## RbCaCO3F (P-6m2), (11-20) surface, 12.8 Å film
DFT-PBEsol results
EA: 1.54 eV

## AgMgSr, (100) surface slab, about 8 Å thick, orientation given in the ordered crystal's axes, with gold in place of the outermost silver
DFT-r2SCAN results
work function φ: 3.42 eV

## InGaTe3 (Cc)
DFT-PBEsol results
ΔHf: -0.27 eV atom⁻¹

## SrSbO2Cl(100) surface (Cmcm), 5.6 Å thin film
HSE12 results
calculated electronic band gap: 3.50 eV

## YScSb2 (P-3m1), (11-20) surface, 12.6 Å film
DFT-HSE06 results
calculated electronic band gap: 0.00 eV

## Zn5MgO6 (C2/m)
MACE-MPA-0 (machine-learned potential) results
remark: without LO-TO splitting
highest Γ-point phonon frequency: 502 cm-1

## GaRbP(010) surface (C2/m), 4.0 Å thin film
SevenNet-l3i5 (machine-learned potential) results
γ_surf: 0.23 J/m²

## ScRhAu2 (P4/mmm), Nb substituting for Sc, 1 in 8
DFT-HSE06 results
N(E) within ~0.4 eV of EF: 0.275 states/eV per atom

## Rh2Ta, (001) surface slab, film thickness ~12 Å
mBEEF results
N(E) within ~0.2 eV of EF: 0.499 states/eV per atom

## HgCd2Mg3S6 (P3m1), Ga atom occupying a Hg lattice site, 1 out of 4
M06-SX results
calculated maximum gap around the Fermi energy: 2.129 eV
calculated energy of the lowest unoccupied state relative to the highest occupied state: 0.000 eV

## RbBe4As3 (P4/mmm), neutral As vacancy (4-fold site), 32-atom cell, from the pure elements
r²SCAN+D3(BJ)-ATM results
E_f: 3.96 eV

## Al2PSb (R3m), (11-20) surface, 6.2 Å film
r²SCAN+D3(BJ)-ATM+SOC results
calculated electronic band gap: 0.31 eV

## monoclinic sodium antimony disulfide(001) surface, 14.2 Å thin film
HSEsol results
calculated electronic band gap: 1.31 eV
experiment: bulk NaSbS2 (monoclinic, C2/c): band gap = 1.73 eV (powder, 300 K, UV-Vis diffuse reflectance)

## Cs2Pb2STe2 (C2/m), (010) surface, 5.2 Å film
DFT-HSE06 results
EA: 1.56 eV

## Ba4AsP(101) surface (P4/mmm), 13.2 Å thin film
r²SCAN+D3(BJ) results
N(E) within ~0.2 eV of EF: 0.696 states/eV per atom

## Al2Ga3P4Sb(010) surface (Imm2), 7.9 Å thin film
r²SCAN+rVV10 results
EA: 4.19 eV

## WSi2C3 (P3m1), Sn atom occupying a C lattice site (next to 1 Si and 3 W), x_Sn = 8.33%
MS2 results
remark: doubtful: the cells may differ in a second way, such as a distortion that only some of them made, so their differences needn't come from the stated change
N(E) within ~0.4 eV of EF: 0.238 states/eV per atom

## Al8Sc3La (P3m1), Nb atom occupying a Sc lattice site (next to 12 Al, 1 La and 3 Sc), 1 out of 9
MACE-MPA-0 (machine-learned potential) results
ΔE_sub: 0.88 eV

## SrMg2Cu2Sn2 (R-3m), In substituting for Mg, 1 in 8
DFT-r2SCAN results
lattice constant a: 4.520 Å
unit-cell edge length c: 26.68 Å
average distance from the dopant site to its 10 nearest neighbors: 2.983 Å
volumetric strain based on volume per atom: -0.365 %

## Mg3CaSr2(110) surface (P4/mmm), 11.5 Å thin film
r²SCAN+rVV10 results
γ_surf: 0.61 J/m²

## Ba4SbBr5(110) surface (C2/m), 19.0 Å thin film
HSE12 results
calculated electronic band gap: 2.38 eV

## InPd2Sr(10-10) surface (P63/mmc), 7.9 Å thin film
DFT-HSE06 results
remark: doubtful
N(E) within ~0.2 eV of EF: 0.431 states/eV per atom

## CuAuY2Si2 (P-6m2)
r²SCAN+SOC results
N(E) within ~0.4 eV of EF: 0.420 states/eV per atom

## TiGeO4 (Pmc21), Se substituting for O (next to 2 Ge and 1 Ti), 1 in 16
DFT-HSE06 results
calculated maximum gap around the Fermi energy: 3.737 eV
calculated energy of the lowest unoccupied state relative to the highest occupied state: 3.737 eV